Simulation summary

TaS3 (P21/m) by r²SCAN+rVV10 → volume 18.1 Å³/atom; vs experiment: TaS3 (C2/m): volume = 19.46 Å³/atom (293 K, diffraction)
Zr2InN0.25C0.75 (P6_3/mmc, no. 194), random alloy by DFT-r2SCAN → volume 18.2 Å³/atom